Computed values

FeTiO3Br [Pmm2] was studied in r²SCAN+U+rVV10, where its site magnetic moment (max.) equals 3.80 μ_B, its magnetisation μ0M equals 0.00 T and its energetic preference for ferromagnetism over the lowest-lying alternative ordering equals -113 meV per magnetic atom. Within r²SCAN+U, Ba2Mo5O10 [P-1] is found to have a site magnetic moment (max.) of 1.72 μ_B, a magnetisation μ0M of 0.09 T and an energetic preference for ferromagnetism over the lowest-lying alternative ordering of -104 meV per magnetic atom. Rb2LiMoCl6 [Fm-3m] was studied in r²SCAN+U+rVV10, where its site magnetic moment (max.) equals 2.14 μ_B, its magnetisation μ0M equals 0.00 T and its energetic preference for ferromagnetism over the lowest-lying alternative ordering equals -4 meV per magnetic atom. Sr8Ni8O23 [Pm] was studied in r²SCAN+U, where its site magnetic moment (max.) equals 0.75 μ_B, its magnetisation μ0M equals 0.00 T and its energetic preference for ferromagnetism over the lowest-lying alternative ordering equals -28 meV per magnetic atom. Within GGA-PBE, Cu3FeS4 [P3m1] is found to have a site magnetic moment (max.) of 2.89 μ_B, a magnetisation μ0M of 0.00 T, an abs(P(EF)) of 0.0 % and an energetic preference for ferromagnetism over the lowest-lying alternative ordering of -183 meV per magnetic atom. CrZrF6 [P-1] was studied in r²SCAN+rVV10, where its site magnetic moment (max.) equals 3.12 μ_B, its magnetisation μ0M equals 0.00 T and its energetic preference for ferromagnetism over the lowest-lying alternative ordering equals -1 meV per magnetic atom. Within r²SCAN+rVV10, Cs2FeSbSe5 [C2/m] is found to have a site magnetic moment (max.) of 3.45 μ_B and a magnetisation μ0M of 0.00 T. Within r²SCAN+rVV10, TiSi2S4Br3 [Imma] is found to have a site magnetic moment (max.) of 0.51 μ_B, a magnetisation μ0M of 0.00 T and an energetic preference for ferromagnetism over the lowest-lying alternative ordering of -31 meV per magnetic atom. Within r²SCAN, Na2RuTaO6 [Fm-3m] is found to have a site magnetic moment (max.) of 1.38 μ_B, a magnetisation μ0M of 0.00 T, an abs(P(EF)) of 0.0 % and an energetic preference for ferromagnetism over the lowest-lying alternative ordering of -170.4 meV per magnetic atom. Within r²SCAN, Fe4H [I-42m] is found to have a site magnetic moment (max.) of 2.36 μ_B, a magnetisation μ0M of 2.42 T, an abs(P(EF)) of 43 % and an energetic preference for ferromagnetism over the lowest-lying alternative ordering of 265 meV per magnetic atom. Tl2Fe2O5 [P4/mmm] was studied in r²SCAN+U, where its site magnetic moment (max.) equals 3.76 μ_B, its magnetisation μ0M equals 0.00 T and its energetic preference for ferromagnetism over the lowest-lying alternative ordering equals -278 meV per magnetic atom. NiF3 [Fd-3m] was studied in r²SCAN+U, where its site magnetic moment (max.) equals 1.11 μ_B, its magnetisation μ0M equals 0.19 T, its abs(P(EF)) equals 100 % and its energetic preference for ferromagnetism over the lowest-lying alternative ordering equals 74.1 meV per magnetic atom. Within r²SCAN, NiMnSe2 [Pmma] is found to have a site magnetic moment (max.) of 4.21 μ_B, a magnetisation μ0M of 0.00 T and an energetic preference for ferromagnetism over the lowest-lying alternative ordering of -94 meV per magnetic atom. Within r²SCAN+U, MnWO4 [P2/c] is found to have a site magnetic moment (max.) of 4.18 μ_B, a magnetisation μ0M of 0.00 T and an energetic preference for ferromagnetism over the lowest-lying alternative ordering of -6 meV per magnetic atom. As measured, MnWO4 (P2/c) has an ordered moment of 4.42 μB (for Mn). Sc4CoC2O [P63/mmc] was studied in GGA-PBEsol (remark: the magnetic order is undecided), where its site magnetic moment (max.) equals 0.81 μ_B, its magnetisation μ0M equals 0.00 T, its abs(P(EF)) equals 0.0 % and its energetic preference for ferromagnetism over the lowest-lying alternative ordering equals -1 meV per magnetic atom. Within r²SCAN, MnP [P63/mmc] is found to have a site magnetic moment (max.) of 3.02 μ_B, a magnetisation μ0M of 0.00 T, an abs(P(EF)) of 0.0 % and an energetic preference for ferromagnetism over the lowest-lying alternative ordering of -36.6 meV per magnetic atom. Experimentally, MnP (Pnma) has an ordered moment of 1.3 μB (for Mn) and a saturation moment per atom of 0.645 μB (0 K). Within r²SCAN, τ-boride Co20Al3B6 (remark: the magnetic order is undecided) is found to have a site magnetic moment (max.) of 1.51 μ_B, a magnetisation μ0M of 0.96 T and an abs(P(EF)) of 41 %. In experiments on it, the ordered moment is 0.6 μB (for Co, thermomagnetic measurement) and the saturation moment per atom is 0.41 μB (Cr23C6 type). Fe3TiO6 [R3] was studied in r²SCAN+rVV10, where its site magnetic moment (max.) equals 3.70 μ_B, its magnetisation μ0M equals 0.46 T, its abs(P(EF)) equals 34 % and its energetic preference for ferromagnetism over the lowest-lying alternative ordering equals -147 meV per magnetic atom. Within r²SCAN, BaCu2CdF8 [I422] is found to have a site magnetic moment (max.) of 0.76 μ_B, a magnetisation μ0M of 0.00 T and an energetic preference for ferromagnetism over the lowest-lying alternative ordering of -2 meV per magnetic atom. LiMn3O2F3 [C2] was studied in r²SCAN+U, where its site magnetic moment (max.) equals 4.12 μ_B, its magnetisation μ0M equals 0.00 T and its energetic preference for ferromagnetism over the lowest-lying alternative ordering equals -111.1 meV per magnetic atom. Within r²SCAN, Sr2CoReO6 [I4/m] is found to have a site magnetic moment (max.) of 2.42 μ_B, a magnetisation μ0M of 0.00 T and an energetic preference for ferromagnetism over the lowest-lying alternative ordering of -15 meV per magnetic atom. Mn2CoGe2 [P21/m] was studied in r²SCAN, where its site magnetic moment (max.) equals 3.68 μ_B, its magnetisation μ0M equals 0.00 T, its abs(P(EF)) equals 0.0 % and its energetic preference for ferromagnetism over the lowest-lying alternative ordering equals -31 meV per magnetic atom. Mn3Pd2F10 [P-421m] was studied in r²SCAN+U, where its site magnetic moment (max.) equals 4.27 μ_B, its magnetisation μ0M equals 0.00 T and its energetic preference for ferromagnetism over the lowest-lying alternative ordering equals -6 meV per magnetic atom. Within r²SCAN+U+rVV10, BaCaCo2O5 [P4/nbm] is found to have a site magnetic moment (max.) of 2.73 μ_B and a magnetisation μ0M of 0.00 T.